Simulation summary

DFT (PBEsol) run on wurtzite MgO, -2.4% [11̄00] uniaxial strain, lateral dimensions fixed finished: E(ε) − E(0) = 4.480 meV per atom, axial stress under uniaxial loading (tensile positive) = -4.763 GPa
DFT (PBE) run on fluorite-type LaH₂ finished: average volume per atom = 15.2 Å³/atom [experiment: volume = 15.17 Å³/atom (diffraction)]
GFN1-xTB (tight binding) run on In6P5As (Cm) finished: lowest zone-centre optic mode frequency (negative when imaginary) = 34.27 cm⁻¹
DFT (PBE) run on WSe₃ (No. 129) finished: average volume per atom = 38.1 Å³/atom
DFT (PBEsol) run on 2H-InCuO₂ (No. 194), under uniaxial strain of +2% in the [0001] direction (remark: doubtful: the gap is so narrow that the bands may be inverted) finished: directionally averaged hole effective mass (harmonic mean) = 2.857 mₑ
hybrid DFT (HSE06) run on In₂PAs (No. 115), under uniaxial strain of -2% in the [001] direction finished: calculated direct band gap = 0.664 eV
DFT (PBEsol) run on GaAu₄La₂Sb (No. 166) finished: average volume per atom = 22.1 Å³/atom
WC run on Pb₂SiSe₄ (No. 14), +3% [001] uniaxial strain, lateral dimensions fixed finished: calculated direct band gap = 1.820 eV
DFT (LDA) run on CoNi2RhAl4 (P4/mmm) finished: calculated VBM–CBM gap = 0.00 eV
PET-OMAD-S+D3(BJ) (machine-learned potential) run on GaInTe₂ (No. 164) finished: E_form = -0.21 eV atom⁻¹
BLYP run on MgGeN₂ (No. 160), under biaxial strain of +1.6% in the (0001) plane finished: calculated VBM–CBM gap = 0.19 eV [experiment: MgGeN2 (Pna21): band gap = 4.28 eV (film, optical transmittance)]
r²SCAN+D3(BJ) run on SnGeO3 (C2/m) finished: lattice parameter a = 14.02 Å, lattice parameter b = 2.972 Å, c = 7.484 Å, volumetric mass density = 5.846 g/cm³, average distance from each atom to its closest neighbor = 1.926 Å, interaxial angle β in the conventional cell = 119.3 °
DFT (PBEsol) run on NiCu2Al2 (R3m) finished: c-axis resistivity scaling figure of merit (ρ0λ) = 13.05 10⁻¹⁶ Ω m²
optB88-vdW run on CsNaSeO4 (P-3m1) (remark: doubtful) finished: directionally averaged hole effective mass (harmonic mean) = 4.292 mₑ
PBE0@PBE run on vacancy-ordered double perovskite Cs₂TeI₆, strained +2.4% in shear between [110] and [001] finished: calculated direct band gap = 2.814 eV
DFT (PBE) run on NbHf₂Sc (No. 25) (remark: without LO-TO splitting) finished: maximum zone-center phonon frequency (no LO-TO splitting) = 197 cm⁻¹
DFT (PBE) run on Sc₂O₂S (No. 139) finished: lowest zone-centre optic mode frequency (negative when imaginary) = -90.95 cm⁻¹
MACE-MPA-0+D3(BJ) (machine-learned potential) run on monoclinic NiP₂, +1.6% (100) biaxial strain, out-of-plane dimension fixed finished: E(ε) − E(0) = 10.17 meV per atom, mean biaxial stress (tension positive) = 6.877 GPa
DFT (PBEsol) run on PtCo₁₀Fe₃ (No. 156), under biaxial strain of -1% in the (0001) plane finished: lattice parameter a = 2.484 Å, c = 28.50 Å, volumetric mass density = 10.38 g/cm³, average distance from each atom to its closest neighbor = 2.444 Å, shortest Co nearest-neighbour distance = 2.410 Å, distance from cobalt to the furthest atom in its first coordination sphere = 2.670 Å
DFT (PBEsol) run on KPtS6I (P-31c) finished: E_form = 0.05 eV atom⁻¹
PBE+D3(BJ) run on ZrSe₂ (No. 164), external pressure of 2 GPa finished: lattice parameter a = 3.686 Å, c = 5.866 Å, volumetric mass density = 5.994 g/cm³, average distance from each atom to its closest neighbor = 2.667 Å, mean distance d_avg of the 6 nearest atoms from the Zr site = 2.667 Å [experiment: ZrSe2 (P-3m1) at ambient pressure: a = 3.771, c = 6.129 Å; ZrSe2 (hexagonal, P-3m1) at ambient pressure: density = 5.48 g/cm³]
HSE06@PBE run on In2GaAlN4 (P3m1), at 6 GPa finished: calculated VBM–CBM gap = 1.71 eV
WC run on InAuRb₂I₆ (No. 225) finished: E_form = -0.94 eV atom⁻¹
DFT (PBEsol) run on GaAlS3 (Cc), +0.75% biaxial strain in the (001) plane finished: average volume per atom = 21.5 Å³/atom